1. Ag₂ZnSnS₄ (space group #121), shear strain of +5.4% between the [110] and [001] directions: SevenNet-l3i5+D3(BJ) (machine-learned potential) strain energy 4.055 meV atom⁻¹, shear stress σs 1.058 GPa
2. K₂PtC₂ (space group #164), under uniaxial strain of +3% in the [112̄0] direction, other dimensions fixed: DFT-PBE (remark: without LO-TO splitting) highest-frequency Γ mode without LO–TO splitting 1775 1/cm; vs observed: unstrained K2PtC2 (P-3m1): highest zone-centre phonon 1840 cm⁻¹ (powder, Raman)
3. thiospinel NiCo₂S₄, [001] axis strained uniaxially by -1.5%: PET-OMat-S (machine-learned potential) atomic volume 14.5 A^3/atom
4. SnGe (space group #24), (001) plane strained biaxially by -0.8%: GFN1-xTB (tight binding) atomic volume 28.0 A^3/atom
5. LaAlRu (space group #74), (001) plane strained biaxially by +2.25%: WC electronic density of states near the Fermi level (within about 0.2 eV) 0.634 states/eV per atom
6. Ni₆As₂P (space group #174), (0001) plane strained biaxially by +0.75%: DFT (LDA) (remark: doubtful: the k-mesh, or the interpolation on it, may be too coarse) electronic density of states near the Fermi level (within about 0.2 eV) 0.664 states/eV per atom
7. InGaPSb (space group #156), external pressure of 3 GPa: HSE06+D3(BJ) calculated minimum direct energy gap 0.856 eV
8. Fe₅Ni₃ (space group #65): DFT-r2SCAN electronic density of states near the Fermi level (within about 0.2 eV) 0.709 states/eV per atom, spin polarization near EF -63.13 %, maximum spin magnetic moment on a single atom 2.693 Bohr magnetons
9. Hg₂Zn₂S₃Se (space group #156): DFT-r2SCAN K0 62 GPa
10. LaCeO₃ (space group #156), (0001) plane strained biaxially by +0.8%: DFT-PBEsol atomic volume 15.5 A^3/atom
11. Mo₂STe₃ (space group #164): DFT-PBE (remark: doubtful: the gap is so narrow that the bands may be crossed or inverted) calculated minimum direct energy gap 0.031 eV
12. NbWMoC₃ (space group #187), P6̄m2 chemical order, 14% hetero-pairs: PET-OMat-S (machine-learned potential) K0 328 GPa